DFT results

| Compound | Symmetry | expt. | Theory | Result |
|---|---|---|---|---|
| trigonal CoCu | P-3m1, #164 | - | MEAM (force field) | elastic stiffness coefficient c44 51.61 GPa; isotropic Poisson ratio (VRH) 0.335; v_L (polycrystal) 5.458 km/s; v_t (polycrystal) 2.716 km/s; θ_D from elastic constants 402.3 K |
| rhombohedral AgCrSeTe | R3m, #160 | - | PET-OMat-S (machine-learned potential) | elastic stiffness coefficient c44 13.43 GPa |
| rhombohedral BiSbSeTe2 | R3m, #160 | - | SevenNet-0+D3(BJ) (machine-learned potential) | elastic stiffness coefficient c44 12.87 GPa; isotropic Poisson ratio (VRH) 0.366 |
| trigonal PbAs2O6 | P-31m, #162 | - | SevenNet-0 (machine-learned potential) | elastic stiffness coefficient c44 36.36 GPa; isotropic Poisson ratio (VRH) 0.298; v_L (polycrystal) 5.178 km/s; v_t (polycrystal) 2.776 km/s; θ_D from elastic constants 389.8 K |
| rhombohedral ordered In0.6Ga0.4As0.6Sb0.4 | R3m, #160 | - | PET-OMat-S+D3(BJ) (machine-learned potential) | elastic stiffness coefficient c44 21.64 GPa; isotropic Poisson ratio (VRH) 0.295; estimated Vickers hardness (empirical correlation) 3.662 GPa; v_L (polycrystal) 3.896 km/s; v_t (polycrystal) 2.100 km/s; θ_D from elastic constants 227.8 K |
| tetragonal RbAlHf2O6 | P4/mmm, #123 | - | SevenNet-l3i5+D3(BJ) (machine-learned potential) | elastic stiffness coefficient c44 49.22 GPa; isotropic Poisson ratio (VRH) 0.270; v_L (polycrystal) 6.345 km/s; v_t (polycrystal) 3.564 km/s; θ_D from elastic constants 485.0 K |
| AgGaTe2 | I-42d | longitudinal speed of sound = 2.99 km/s, Debye temperature = 212 K (chalcopyrite) | DFT (LDA) | elastic stiffness coefficient c44 25.88 GPa; isotropic Poisson ratio (VRH) 0.353; v_L (polycrystal) 3.671 km/s; v_t (polycrystal) 1.750 km/s; θ_D from elastic constants 190.3 K |
| rhombohedral ordered Cd0.5Zn0.5Te0.75Se0.25 | R3m, #160 | - | Stillinger-Weber (force field) | elastic stiffness coefficient c44 20.47 GPa; maximum phonon frequency at Γ (simulation cell) 290.2 cm-1; isotropic Poisson ratio (VRH) 0.311; v_L (polycrystal) 3.714 km/s; v_t (polycrystal) 1.947 km/s; θ_D from elastic constants 209.9 K |
| rhombohedral ordered MgIn0.5Ga1.5O4 | R-3m, #166 | - | SevenNet-l3i5 (machine-learned potential) | elastic stiffness coefficient c44 58.09 GPa; isotropic Poisson ratio (VRH) 0.309; v_L (polycrystal) 6.771 km/s; v_t (polycrystal) 3.557 km/s; θ_D from elastic constants 526.1 K |
| hexagonal ZrSiC2 | P6_3mc, #186 | - | SevenNet-0 (machine-learned potential) | elastic stiffness coefficient c44 41.33 GPa; isotropic Poisson ratio (VRH) 0.349 |
| ZnBi2Se4 | R-3m | - | PET-OMAD-S+D3(BJ) (machine-learned potential) | elastic stiffness coefficient c44 27.80 GPa |
| rhombohedral LiAgTaNbO6 | R3, #146 | - | DFT-PBEsol | elastic stiffness coefficient c44 43.41 GPa; maximum phonon frequency at Γ (simulation cell) 884.4 cm-1; ΔE_mix vs. R3 Li2TaNbO6 and R3 Ag2TaNbO6 18.02 meV/atom; isotropic Poisson ratio (VRH) 0.305; v_L (polycrystal) 5.217 km/s; v_t (polycrystal) 2.765 km/s |